We ran DFT (LDA) on orthorhombic MnCd$_3$O$_4$ (manganese cadmium oxide) (space group Pmmm) (lattice fixed to that of MgCd$_3$O$_4$) and found that its calculated E$_g$ is 0.00 eV.
We ran SG4 on tetragonal Ba-Mg-Cu compound BaMg$_2$Cu$_2$ (space group I4/mmm) (ε_[001] = +1.5%, uniaxial) (remark: doubtful) and found that its E$_{strain}$ is 0.460 meV/atom.
When rhombohedral Mg-Zn-In compound Mg$_4$Zn$_2$In (space group R$\bar{3}$m) is calculated with hybrid DFT (HSE06) (remark: doubtful: the k-mesh, or the interpolation on it, may be too coarse), the D(E) averaged from about 0.2 eV below to about 0.2 eV above E$_F$ is 0.334 states/eV per atom.
When tetragonal Cs$_4$Na$_4$PoTe$_3$ (space group I4mm) is calculated with hybrid DFT (HSE06), the calculated E$_g$^dir is 2.661 eV.
When tetragonal AlSb (aluminum antimonide) (space group P4$_2$/mnm) (lattice fixed to that of GaSb) is calculated with GW (G0W0@HSE06), the calculated E$_g$ is 1.56 eV. In experiments on unstrained AlSb (zincblende, F-43m), the band gap is 1.65 eV.
When MgCdHg2S4 (space group I-42m) is calculated with WC, the calculated E$_g$^dir is 0.680 eV.
When cubic HfV$_3$C$_4$ (hafnium vanadium carbide) (space group Pm$\bar{3}$m) is calculated with PET-MAD-S 1.6 (machine-learned potential), the isotropic aggregate V$_S$ is 4.382 km s⁻¹ and the Debye temperature derived from elastic moduli is 673.0 K.
We ran r2SCAN+D3(BJ) on monoclinic ordered Cd$_{0.25}$Hg$_{0.75}$O (space group Pm) (biaxial ε$_∥$ = +2%, (010) plane) and found that its E$_{strain}$ is 5.347 meV/atom and its average in-plane normal stress (+ tensile, − compressive) is 2.617 GPa.
We ran DFT (PBEsol) on rhombohedral Hf-V-Co compound Hf$_2$V$_3$Co (space group R$\bar{3}$m) and found that its ρ$_{0λ}$ within the basal plane is 21.71 10⁻¹⁶ Ω m², its (ρλ)_c is 15.10 10⁻¹⁶ Ω m², its ν$_H$ is 0.342, its longitudinal wave speed c$_L$ in a polycrystal is 5.003 km s⁻¹, its isotropic aggregate V$_S$ is 2.453 km s⁻¹ and its Debye temperature derived from elastic moduli is 332.1 K.
We ran hybrid DFT (HSE06) on Cu3In (space group Pm-3m) and found that its calculated E$_g$ is 0.00 eV.
When β-GaN (biaxial ε$_∥$ = +3%, (110) plane) is calculated with DFT (r2SCAN), the calculated E$_g$^dir is 1.608 eV. As measured, unstrained GaN (zincblende, F-43m) has a band gap of 3.23 eV (direct, modulated photoreflectance).
We ran DFT (PBEsol) on monoclinic Na$_2$NiZnO$_4$ (sodium nickel zinc oxide) (space group P2/m) (ε_[100] = -2.4%, uniaxial) and found that its D(E) averaged from about 0.2 eV below to about 0.2 eV above E$_F$ is 0.402 states/eV per atom, its E$_{strain}$ is 3.565 meV/atom and its σ$_{uniaxial}$ (tensile > 0) is -4.638 GPa.
When cubic Rb$_2$PdH$_6$ (rubidium palladium hydride) (space group Fm$\bar{3}$m) is calculated with DFT (r2SCAN), the heat of formation is -0.29 eV atom⁻¹.
When rhombohedral MgYScHfO$_6$ (space group R3) (biaxial ε$_∥$ = -1.2%, (0001) plane) is calculated with DFT (r2SCAN), the volume is 12.0 Å3/atom.
We ran HISS on cubic Cu-Sn-Bi compound CuSnBi (space group F$\bar{4}$3m) (under 3 GPa) and found that its lowest optical phonon frequency at Γ (imaginary shown as negative) is 67.53 cm^-1.
When monoclinic Cu$_2$HgSnSe$_2$Te$_2$ (space group C2) is calculated with mBEEF (remark: doubtful: it includes the strain energy of another functional's geometry), the heat of formation is -0.24 eV atom⁻¹.
We ran hybrid DFT (HSE06) on monoclinic ordered Ba$_{1.5}$Sr$_{0.5}$H$_3$Br (space group Cm) (remark: doubtful: it includes the strain energy of another functional's geometry) and found that its energy relative to the composition-weighted average of Ba$_2$H$_3$Br and Sr$_2$H$_3$Br in their P$\bar{3}$m1 forms is 5.977 meV/atom.
When orthorhombic ZnV$_2$O$_6$ (zinc vanadium oxide) (space group Amm2) is calculated with DFT (PBEsol), the lowest optical phonon frequency at Γ (imaginary shown as negative) is 47.44 cm^-1, the ε$_∞$ (isotropic average) is 4.115 and the isotropically averaged refractive index n(λ → ∞) is 2.029.
When orthorhombic ordered In$_{0.5}$Ga$_{0.5}$As$_{0.75}$Sb$_{0.25}$ (space group Cmm2) is calculated with r2SCAN+rVV10 (remark: doubtful: it includes the strain energy of another functional's geometry), the heat of formation is -0.30 eV atom⁻¹.
We ran DFT (r2SCAN) on trigonal Co-Ir-Ni compound Co$_5$IrNi$_3$ (space group P31m) and found that its net spin moment is 1.35 μB per atom.
We ran BEEF-vdW on TaNO (space group I41md) (-1.5% biaxial strain in the (001) plane) and found that its volume is 13.3 Å3/atom. As measured, unstrained TaNO (P21/c) has a volume of 10.66 Å³/atom (diffraction).
When tetragonal BaRh$_2$AsP (space group I4mm) is calculated with PBEsol+DMFT, the maximum PM-phase persistent d-shell moment is 0.086 μB, the maximum instantaneous local moment of a d shell is 1.208 μB and the quasiparticle mass enhancement is 1.068.
We ran PBEsol+SOC on tetragonal Fe$_6$ZnGe (iron zinc germanide) (space group P4/mmm) (biaxial ε$_∥$ = -0.8%, (001) plane) and found that its net spin moment is 1.75 μB per atom.
We ran DFT (PBEsol) on HfTaAl2 (space group Cmmm) and found that its volume is 17.2 Å3/atom.
When rhombohedral Ba$_2$AgAs (barium silver arsenide) (space group R$\bar{3}$m) is calculated with DFT (LDA), the directional harmonic mean hole mass ⟨1/m$_h$*⟩⁻¹ is 1.223 m₀, the G$_H$ is 12.96 GPa, the isotropic Young's modulus in the Voigt–Reuss–Hill (VRH) scheme is 33.57 GPa, the C$_{11}$ is 50.02 GPa and the C$_{12}$ is 16.88 GPa.
We ran PET-OMAD-S (machine-learned potential) on hexagonal Hf$_4$CuGeC$_2$ (space group P$\bar{6}$m2) and found that its B$_0$ is 146 GPa.
We ran DFT (r2SCAN) on triclinic ordered Mg$_{0.2}$Zn$_{0.8}$Te$_{0.4}$Se$_{0.6}$ (space group P1) (remark: doubtful: it includes the strain energy of another functional's geometry) and found that its heat of formation is -0.83 eV atom⁻¹.
When monoclinic Ba$_2$Sb$_2$O$_5$ (space group P2$_1$/c) is calculated with DFT (LDA), the volume is 16.7 Å3/atom.
We ran B3LYP on tetragonal PbGaAlS$_4$ (lead gallium aluminum sulfide) (space group P4/nbm) (remark: without LO-TO splitting) and found that its highest Γ-point phonon frequency is 473 cm^-1.
When trigonal Al$_6$P$_2$AsSb$_3$ (space group P3m1) (lattice fixed to that of Ga$_6$P$_2$AsSb$_3$) is calculated with evGW0@r2SCAN, the calculated E$_g$^dir is 1.400 eV.
We ran hybrid DFT (HSE06) on SrAuSn2Si (space group I4mm) and found that its heat of formation is -0.38 eV atom⁻¹.
When PtAuAgZn (space group P4mm) is calculated with AM05, the volume is 15.4 Å3/atom.